First-principles data

Formula & Symmetry & Case & Method & Remark & Result & experiment \\
\hline
β-quartz GeO2 & P6222 & at 9 GPa & r²SCAN & - & theoretical smallest direct gap 4.013 eV & GeO2 (rutile, P42/mnm) at ambient pressure: band gap 4.6 eV (single crystal, spectroscopic ellipsometry) \\
ordered Sc$_{0.75}$In$_{0.25}$N & R$\bar{3}$m & -3% (0001) biaxial strain & LAK & - & electron effective mass 0.44 electron masses & - \\
InAg3Li4S4 & P-43m & - & GGA-PBE & - & density 4.168 g/cm³; mean distance to the nearest neighbour 2.621 Å; lattice constant a 6.187 Å; mean distance from the In site to its 4 nearest neighbours 2.862 Å & - \\
AuPd2NiSi4 & Pm & - & DFT-LDA & doubtful: it includes the strain energy of another functional's geometry & formation energy -0.42 eV per atom & - \\
lanthanum dititanate pyrochlore & - & +2% (001) biaxial strain & MACE-MPA-0 (machine-learned potential) & - & energy relative to the unstrained cell 9.501 meV/atom; mean in-plane stress, positive in tension 5.701 GPa & - \\
Sr3TiRu2O9 & Cmmm & - & GGA-PBE & - & lattice constant a 5.585 Å; lattice constant b 16.77 Å; lattice constant c 3.964 Å; density 5.876 g/cm³; mean distance to the nearest neighbour 2.130 Å; shortest distance from Ru to its first shell of neighbours 1.978 Å & - \\
germanium(II) sulfide & R3m & - & vdW-DF-C09 & - & energy relative to the rocksalt structure -2.02 meV/atom & - \\
ordered InAs$_{0.75}$P$_{0.25}$ & P$\bar{4}$3m & - & SCAN & - & theoretical band gap 0.17 eV & - \\
TiMoN & P2$_{1}$/c & - & GGA-PBE & - & bulk modulus 203 GPa & - \\
ordered W$_{0.75}$Mo$_{0.25}$Se$_{2}$ & Pmm2 & uniaxial strain ε = -3% along [010] & PBE+D3(BJ) & - & longest distance from W to its first shell of neighbours 2.533 Å; mean transverse strain 0.223 % & - \\
NiCu$_{2}$Zn & P4/mmm & uniaxial strain ε = -3% along [001] & GGA-PBE & - & lowest optical phonon at the zone centre (negative if imaginary) 157.6 cm⁻¹ & - \\
W3Zr2N5 & R-3m & - & MACE-MPA-0 (machine-learned potential) & - & formation energy -0.67 eV per atom & - \\
CdHgSe2 & P-4m2 & -0.5% biaxial strain in the (001) plane & Stillinger-Weber (force field) & - & volume 27.8 Å³ per atom & - \\
ZrWMo$_{2}$N$_{4}$ & P2/m & +3% [010] uniaxial strain, lateral dimensions fixed & RPBE & - & density of states within about 0.2 eV of the Fermi level 0.475 states/eV per atom & - \\
TiSiTaC$_{3}$ & Imm2 & - & PET-OMAD-S (machine-learned potential) & - & volume 12.4 Å³ per atom & - \\
ordered In$_{0.5}$Ga$_{0.5}$P$_{0.5}$As$_{0.5}$ & P$\bar{4}$m2 & -2.4% (110) biaxial strain & GGA-PBE & - & lowest optical phonon at the zone centre (negative if imaginary) 50.96 cm⁻¹ & - \\
beta-Sn3N4 & P63/m & -1% biaxial strain in the (0001) plane & revPBE+D3(BJ) & - & theoretical band gap 0.00 eV & unstrained Sn3N4 (γ, spinel, Fd-3m): band gap 1.55 eV \\
Co$_{4}$Pd & Cmcm & - & SevenNet-l3i5 (machine-learned potential) & - & lowest optical phonon at the zone centre (negative if imaginary) 104.6 cm⁻¹ & - \\
AuInSeTe & P3m1 & - & SevenNet-l3i5 (machine-learned potential) & - & shear modulus (Hill average) 6.49 GPa; Young's modulus (Hill average) 18.55 GPa; elastic constant C11 60.49 GPa; elastic constant C12 39.24 GPa; elastic constant C13 30.36 GPa; elastic constant C33 75.85 GPa & - \\
HfCu$_{2}$Al & P4mm & - & r²SCAN & without LO-TO splitting & highest zone-center phonon 296 cm⁻¹ & - \\
Li3Ni2VO6 & C2/m & - & PBE+U & - & formation energy -1.94 eV per atom & - \\
K$_{2}$Ca$_{2}$AsBi & P4mm & - & MACE-MPA-0 (machine-learned potential) & - & elastic constant C44 9.44 GPa; Poisson's ratio (Hill average) 0.276; longitudinal speed of sound in a polycrystal 3.430 km/s; transverse speed of sound in a polycrystal 1.908 km/s; elastic Debye temperature 190.8 K & - \\
SiO2 & Ima2 & -3.6% biaxial strain in the (001) plane & PET-MAD-S 1.6+D3(BJ) (machine-learned potential) & - & volume 16.3 Å³ per atom & unstrained SiO2 (P3121): volume 12.56 Å³/atom (diffraction) \\
Pb$_{3}$C$_{2}$Ge & I$\bar{4}$m2 & - & revTPSS & doubtful: it includes the strain energy of another functional's geometry & formation energy 1.17 eV per atom & - \\